YInSc2Al2N6 (Cm) by DFT (PBEsol) => enthalpy of formation -1.3 eV atom⁻¹
MgHfN2 (R-3m) by r2SCAN meta-GGA => wavenumber of the lowest-lying optical phonon at the Brillouin zone centre (negative if imaginary) 162.8 cm-1
D019 AlZr3 by DFT (PBEsol) => volume per atom 20 A^3/atom [experiment: AlZr3 (Pm-3m): volume 21.18 Å³/atom (diffraction)]
AsCdSbSn (I212121) by AM05 (remark: doubtful: it includes the strain energy of another functional's geometry) => enthalpy of formation 0.0 eV atom⁻¹
NTi2Zn (R-3m) by r2SCAN meta-GGA => volume per atom 13 A^3/atom
Ru2Ti (P-6m2) by r2SCAN meta-GGA => average DOS within approximately ±0.2 eV of the Fermi level 1.141 states/eV per atom, polarization-averaged intraband plasma energy 4.718 eV, in-plane Drude plasma frequency 5.482 eV, ħω_p,c 2.587 eV, bulk resistivity × MFP, directional mean 9.277 10⁻¹⁶ Ω m², in-plane ρλ product 7.553 10⁻¹⁶ Ω m²
Mg3Zn4S5Se2 (R3m) by rev-vdW-DF2 => average electron effective mass 0.17 mₑ
CuInTe2 (Cm) by DFT-LDA => average DOS within approximately ±0.4 eV of the Fermi level 0.156 states/eV per atom
LiNi9Pd2 (P-3m1) by r2SCAN+rVV10 => volume per atom 11 A^3/atom
GeS2Zn (P3m1) by vdW-DF3-opt1 => harmonic mean of the directional hole effective masses 0.723 mₑ
O2SSc2 (P-3m1), uniaxial ε_[0001] = -4.5%, ε_⊥ = 0 by N12 => E_strained − E_unstrained 23.25 meV/atom, applied uniaxial stress (σ > 0 for tension) -12.46 GPa
BaBiIn (P3m1) by DFT (PBEsol) => single-crystal elastic constant C13 24.14 GPa, single-crystal elastic constant C33 32.03 GPa, single-crystal elastic constant C44 24.46 GPa, Poisson's ratio (Hill) 0.300, polycrystalline longitudinal elastic wave velocity v_l 2.667 km/s, aggregate shear-wave velocity V_S 1.425 km/s
CaYPS (R3m) by PET-OMAD-S (machine-learned potential) (remark: without LO-TO splitting) => maximum zone-center phonon frequency (no LO-TO splitting) 297 cm-1
F2MnO2Sr2 (I4/mmm) by DFT (PBEsol) (remark: not the ground state) => average DOS within approximately ±0.2 eV of the Fermi level 0.302 states/eV per atom, spin polarization P close to the Fermi level -76.15 %, isotropic shear modulus μ (Hill approximation) 55.73 GPa, modulus of elasticity (Hill average) 140.8 GPa, single-crystal elastic constant C11 192.2 GPa, single-crystal elastic constant C12 60.81 GPa
CaLiN (P42/mmc) by DFT-LDA => volume per atom 15 A^3/atom
BC2GaK2 (C2/m) by r2SCAN meta-GGA => density 3.454 g/cm^3, mean nearest-neighbor separation 2.145 angstrom, a-axis lattice constant 21.05 angstrom, lattice constant b 3.121 angstrom, c 5.536 angstrom, conventional unit-cell parameter β 105.0 deg
C4HfNbTa2 (P4/mmm) by BLYP => average DOS within approximately ±0.2 eV of the Fermi level 0.316 states/eV per atom
Au2Cs4PSb (Amm2) by optB88-vdW => volume per atom 39 A^3/atom
InGa4Sb5 (R3m), at 3 GPa by PET-OMAD-S (machine-learned potential) (remark: without LO-TO splitting) => maximum zone-center phonon frequency (no LO-TO splitting) 229 cm-1
Ba2MgCrO6 (Fm-3m) by PET-MAD-S 1.6 (machine-learned potential) => wavenumber of the lowest-lying optical phonon at the Brillouin zone centre (negative if imaginary) 133.8 cm-1
Sb2Se5Si2Te (P1) by HSE06+D3(BJ) => theoretical energy gap 0.9 eV
ScWN3 (P21/m) by DFT (PBEsol) (remark: doubtful) => orientationally averaged electronic relative permittivity ε_r,∞ 8.920, n_avg (long-wavelength limit, mean over directions) 2.987
Nb3CN2 (Ima2) by DFT (PBEsol) => electrical resistivity at 300 K 30 micro-ohm cm
Mg3Zr2 (R-3m) by PET-MAD-S 1.6 (machine-learned potential) => wavenumber of the lowest-lying optical phonon at the Brillouin zone centre (negative if imaginary) 55.83 cm-1